DFT results

formula	symmetry	system	observed	method	remark	result
FeCoPtNi	Pmm2	-0.8% uniaxial strain along [010]	-	GGA-PBEsol	-	atomic volume 11.9 A^3/atom
Ga3P2As	Imm2	-	-	GGA-PBEsol	doubtful	direction-averaged optical dielectric constant 11.53; zero-frequency electronic refractive index (directional average) 3.396
ordered CdSe0.25S0.75	P-43m	-	-	Stillinger-Weber (force field)	-	atomic volume 25.5 A^3/atom
AlBNAs	P-6m2	-	-	LDA	-	calculated bandgap 0.57 eV
Pd5Hg	P3m1	+0.5% biaxial strain in the (11-20) plane	-	GGA-PBE	-	atomic volume 16.4 A^3/atom
Hf2Au	I4/mmm	-	-	GGA-PBE	-	electronic density of states near the Fermi level (within about 0.2 eV) 0.365 states/eV per atom; mean magnitude of the group velocity on the Fermi surface 4.842 10⁵ m/s
B2 AlRh	Pm-3m	on the lattice of FeRh	-	GGA-PBEsol	-	K0 216 GPa
AlWMo	Imm2	at 8 GPa	-	GGA-PBE	-	d_max from Mo to its first coordination shell 2.865 Å; relative volume variation -3.404 %
wurtzite GaN	-	+4.5% biaxial strain in the (0001) plane, other dimensions held	unstrained GaN (hexagonal, P63mc): static permittivity 9 (298 K)	GGA-PBE	doubtful	static dielectric constant κ 13.1
CsRbZrBr3I3	C2	-	-	rSCAN	doubtful: it includes the strain energy of another functional's geometry	formation energy from the elements -1.79 eV per atom
cubic BaF2	Fm-3m	-	volume 19.86 Å³/atom (diffraction)	GGA-PBEsol	-	atomic volume 19.5 A^3/atom
LaF3	Pnma	+1% uniaxial strain along [100]	-	GGA-PBE	without LO-TO splitting	highest phonon wavenumber at q = 0 (without LO–TO splitting) 430 cm⁻¹
ScInN2	R-3m	+1.5% uniaxial strain along [0001]	-	optB88-vdW	-	directional harmonic mean hole mass ⟨1/mh*⟩⁻¹ 0.436 m_e
ordered GeSe0.25S0.25Te0.5	P2/m	-	-	MACE-MPA-0 (machine-learned potential)	-	formation energy from the elements -0.14 eV per atom
NiCuIn4	I422	-	-	PET-OMat-S (machine-learned potential)	-	atomic volume 19.3 A^3/atom
orthorhombic perovskite SrZrO3	Pnma	-3% uniaxial strain along [010], other dimensions held	-	GGA-PBEsol	-	calculated bandgap 3.83 eV
Cd3ZnTe4	Cmmm	-	-	PET-MAD-S 1.6 (machine-learned potential)	-	atomic volume 27.5 A^3/atom
MnCoNi2	Pmm2	-	-	LAK	-	net spin moment 1.68 μB per atom
KLaMoO4	I4mm	-	-	rSCAN	-	net spin moment 0.25 μB per atom
PbBiFeTiO6	Imm2	-1% biaxial strain in the (100) plane	-	MACE-MPA-0 (machine-learned potential)	-	atomic volume 14.1 A^3/atom
NiPtF6	R-3	-	volume 12.00 Å³/atom (diffraction)	LDA	-	atomic volume 11.0 A^3/atom
ordered In0.75Ga0.25Se	-	two-dimensional (2D) nanosheet, +2% biaxial strain in its plane	-	GGA-PBEsol	-	calculated bandgap 1.26 eV
half-Heusler TiFeSb	-	-	-	rSCAN	doubtful	electronic density of states near the Fermi level (within about 0.2 eV) 0.448 states/eV per atom; mean magnitude of the group velocity on the Fermi surface 3.700 10⁵ m/s; DOS spin polarization near EF -83.89 %; largest single-site spin moment (m_max) 1.994 μ_B
ordered Ge0.5Sn0.5Se0.5Te0.5	R3m	-	-	GGA-PBE	-	formation energy from the elements -0.25 eV per atom